Simulation summary

[MACE-MPA-0 (machine-learned potential)] O9RuSr3TiZr [P3m1], under uniaxial strain of -0.8% in the [0001] direction: volume per atom = 13.2 Å^3/atom
[PBE+D3(BJ)] GeSn [F-43m]: E_f = 0.05 eV per atom
[HSE06@PBE] S3Se5Sn4 [Cm], -1% (010) biaxial strain: calculated bandgap = 1.12 eV
[rVV10] Mo3Se2Te6W [Imm2], +0.75% [001]/[100] shear strain: E_strained − E_unstrained = 0.211 meV/atom, shear stress τ = 0.354 GPa
[vdW-DF2] Hf3Si4Zr [Pmm2], under 3 GPa pressure: DOS within ~0.2 eV of EF = 0.433 states/eV per atom
[DFT (PBEsol)] CrN3Ti2 [Immm], -0.8% (001) biaxial strain: calculated bandgap = 0.00 eV
[PET-OMAD-S (machine-learned potential)] HfTi3Si2Ge2 [Pm], -3.6% uniaxial strain along [100]: E_strained − E_unstrained = 16.26 meV/atom, stress along the uniaxial loading direction (positive for tension) = -9.373 GPa
[HSEsol] Ba3O5Ti [I4/mcm]: calculated bandgap = 4.08 eV
[DFT (PBE)] TiVO4 [Pc]: lattice parameter a = 5.493 Å, cell length b = 4.609 Å, cell parameter along the c axis = 5.456 Å, crystal density = 4.319 g cm⁻³, average nearest-neighbor distance ⟨dNN⟩ = 1.848 Å, cell angle beta (conventional cell) = 115.0 degrees
[DFT-LDA] silicon(IV) oxide (SiO2) [Cc], under uniaxial strain of -3% in the [100] direction: calculated bandgap = 5.43 eV; vs expt.: unstrained SiO2 (amorphous, fused silica): band gap = 9.0 eV (298 K)
[PET-OMat-S (machine-learned potential)] RuAl [P213]: volume per atom = 14.1 Å^3/atom; vs expt.: RuAl (Pm-3m): volume = 13.39 Å³/atom (diffraction)
[RPBE] yttrium orthoniobate (YNbO4) [Cmmm]: mh* (harmonic average over directions) = 2.364 mₑ
[SevenNet-0 (machine-learned potential)] BiSbO4 [P21/c]: K0 = 80 GPa
[DFT (PBE)] AlGaO3 [Cm], +1.2% [001]/[010] shear strain: CBM effective mass = 0.31 mₑ
[HSE06 hybrid DFT] cubic PbTiO3 [Pm-3m]: calculated Eg^dir = 2.731 eV
[DFT-LDA] C4Ge2Si3Sn3 [P3m1]: volume per atom = 16.3 Å^3/atom